Task: estimate the r²SCAN+rVV10 result for Sr2CuO2Cl2 in I4/mmm.
Answer: cell length a 3.947 Å and unit cell dimension c 15.573 Å
Measurements on it find a = 3.972, c = 15.613 Å (K2NiF4-type body-centred tetragonal, 300 K, neutron diffraction).

Task: estimate the B3LYP result for AlBr3 in P21/c (remark: it relaxed far from the starting structure).
Answer: cell length a 10.262 Å, lattice parameter b 11.713 Å, unit cell dimension c 15.910 Å and β 93.41 degrees

Task: estimate the revPBE+D3 result for NaBaP₃O₉ in P2₁2₁2₁, orthorhombic.
Answer: cell length a 5.801 Å, lattice parameter b 11.062 Å and unit cell dimension c 12.344 Å
Experiment gives NaBaP3O9 (P212121) a = 5.785, b = 11.055, c = 12.278 Å (diffraction, on the paper's own axes).

Q: What does HSE06 hybrid DFT give for copper zinc germanium selenide (Cu₂ZnGeSe₄) in I4̄, tetragonal?
A: The cell length a is 5.640 Å and the unit cell dimension c is 11.136 Å.
Experiment gives it a = 5.61 Å (X-ray diffraction).

Task: estimate the r²SCAN0 result for SbTeI in C2/m.
Answer: cell length a 14.276 Å, lattice parameter b 4.271 Å, unit cell dimension c 9.588 Å and β 130.06 degrees
As measured, it has a = 13.698, b = 4.229, c = 9.191 Å (monoclinic, single crystal, single-crystal XRD, on the paper's own axes).

Q: What does revPBE give for phenacite-type germanium nitride?
A: The cell length a is 8.169 Å and the unit cell dimension c is 3.129 Å.
In experiments on it, a = 8.038, c = 3.074 Å (powder).

Task: estimate the B3LYP result for C15 LaRh2 in Fd-3m.
Answer: cell length a 7.760 Å
When it is measured, a = 7.64 Å (experimental value quoted from earlier work).

Task: estimate the DFT (PBEsol) result for antiferroelectric orthorhombic lead hafnate.
Answer: cell length a 5.840 Å, lattice parameter b 11.696 Å and unit cell dimension c 8.153 Å
Experiment gives it a = 5.856, b = 11.729, c = 8.212 Å (100 K, diffraction, on the paper's own axes).

Task: estimate the B3LYP result for paratellurite (tellurium dioxide).
Answer: cell length a 5.009 Å and unit cell dimension c 7.829 Å
Measurements on it find a = 4.81, c = 7.613 Å (paratellurite, tetragonal).

Q: What does r2SCAN meta-GGA give for bismuthinite (Bi2S3) in Pnma?
A: The cell length a is 11.643 Å and the lattice parameter b is 4.004 Å.
When it is measured, a = 11.316, b = 3.971, c = 11.178 Å (diffraction, on the paper's own axes).

Q: What does HSEsol give for CoCO3 in R-3c?
A: The cell length a is 4.618 Å and the unit cell dimension c is 14.702 Å.
When it is measured, a = 4.662, c = 14.955 Å (powder, X-ray diffraction).

Q: What does vdW-DF3-opt2 give for Cs₂AgF₄ in Cmce, orthorhombic?
A: The cell length a is 14.365 Å, the lattice parameter b is 6.375 Å and the unit cell dimension c is 6.374 Å.